AlLi2O4Rh in P-3m1, no. 164 | SCAN | conduction-band effective mass: 0.89 m_e
Ni2PdSi4Ti in Pm, no. 6 | PET-OMat-S (machine-learned potential) | atomic volume: 14 A^3/atom
Sn2GeSiO8 in Pmmm | rigid-ion Morse (force field) (remark: without LO-TO splitting) | highest optical phonon frequency at Γ: 969 1/cm
AsF5 in I4/m, -1.6% biaxial strain in the (001) plane | PBE+D3(BJ) (remark: doubtful) | atomic volume: 13 A^3/atom; vs observed: unstrained AsF5 (P63/mmc): volume 15.42 Å³/atom (diffraction)
δ-dinickel silicide, +1% uniaxial strain along [100] | GGA-PBEsol | longest Ni–X distance (X = first-shell neighbor): 2.697 angstrom | average transverse strain: -0.306 %
HgPbS2 in P3m1, no. 156 | rVV10 | atomic volume: 31 A^3/atom
α-lithium aluminum oxide, +1.5% biaxial strain in the (0001) plane, other dimensions held | GGA-PBEsol | lowest zone-center optical phonon frequency (negative if imaginary): 238.8 1/cm | average electronic part of the relative permittivity: 3.138 | direction-averaged n(0): 1.771 | signed birefringence (nε − nω): -0.062; vs observed: unstrained LiAlO2 (orthorhombic, Pna21): refractive index 1.604 (at 589 nm, least principal value)
InBNP in P3m1 | PET-OMat-S (machine-learned potential) | E_f: -0.2 eV/atom
S5SeSn2Ti in P3m1, no. 156, +1.5% uniaxial strain along [0001] | HSEsol (remark: doubtful: the step to a band edge, which was taken from another method's bands, may not hold here) | theoretical band gap: 0.6 eV
Co2InNi in Cmmm, no. 65, on the lattice of Co2PdNi | GGA-PBEsol | density of states N(E) averaged over approximately EF ± 0.2 eV: 1.327 states/eV per atom | average vF: 2.155 10⁵ m/s | degree of spin polarisation around EF: -66.26 % | largest on-site spin moment: 1.158 μ_B
S in P3221 | r2SCAN+D3(BJ) | atomic volume: 24 A^3/atom; vs observed: S (Fddd): volume 26.15 Å³/atom (293 K, diffraction)
ordered Mo3Al0.5In0.5 in Pm-3, no. 200 | SevenNet-l3i5 (machine-learned potential) | isotropic shear modulus μ (Hill approximation): 70.19 GPa | Hill Young's modulus EH: 192.8 GPa | elastic constant C11: 396.9 GPa | elastic constant C12: 181.1 GPa | elastic constant C44: 52.27 GPa | Poisson's ratio (Voigt–Reuss–Hill average): 0.373
ordered Sn0.25Si0.25Ge0.5 in P-4m2, no. 115, +3.6% uniaxial strain along [001] | GGA-PBEsol (remark: without LO-TO splitting) | highest optical phonon frequency at Γ: 352 1/cm
LaBiAl2O6 in P-3m1 | r²SCAN | atomic volume: 13 A^3/atom
discandium carbide in P-3m1, no. 164 | GGA-PBEsol | density of states N(E) averaged over approximately EF ± 0.2 eV: 0.909 states/eV per atom | average vF: 2.095 10⁵ m/s
B2InN3 in P3m1, no. 156, -1.2% uniaxial strain along [0001] | GGA-PBEsol (remark: doubtful: the gap is so narrow that the bands may be crossed or inverted) | theoretical lowest direct bandgap: 0.018 eV
As2AlNP2 in P3m1 | GGA-PBEsol | crystallographic density Dx: 3.586 g/cm^3 | mean nearest-neighbor separation: 2.255 angstrom | lattice parameter along the a axis: 3.597 angstrom | lattice parameter c: 10.45 angstrom | d_avg (As site to first-shell neighbours): 2.221 angstrom
Ba2LaNbO6 in C2/m, no. 12, -2.4% biaxial strain in the (010) plane | AM05 (remark: doubtful) | conduction-band effective mass: 0.75 m_e
GaSe, sheet | r²SCAN | conduction-band effective mass: 0.17 m_e
Sr2TiVO6 in P4/mmm | SevenNet-l3i5 (machine-learned potential) | atomic volume: 12 A^3/atom
Nb5Si3 in I4/mcm, +3% biaxial strain in the (001) plane | GGA-PBEsol | strain component in the direction normal to (001): -2.108 %
CaO6PbSn2 in Pmm2, no. 25, at 2.5 GPa | GGA-PBE | conduction-band effective mass: 0.25 m_e
Ni4SiV3 in Pm, no. 6 | PET-OMat-S (machine-learned potential) | isotropic shear modulus μ (Hill approximation): 50.40 GPa | Hill Young's modulus EH: 138.9 GPa | Poisson's ratio (Voigt–Reuss–Hill average): 0.379 | longitudinal acoustic velocity (polycrystalline average): 5.946 km s⁻¹ | polycrystalline shear wave velocity: 2.629 km s⁻¹ | Debye temperature from elastic constants: 387.7 K
zinc-blende CdTe in F-43m, -1.5% uniaxial strain along [111] | PET-MAD-S 1.6 (machine-learned potential) (remark: without LO-TO splitting) | highest optical phonon frequency at Γ: 136 1/cm; vs observed: unstrained CdTe (F-43m): highest zone-centre phonon 141 cm⁻¹ (Raman scattering)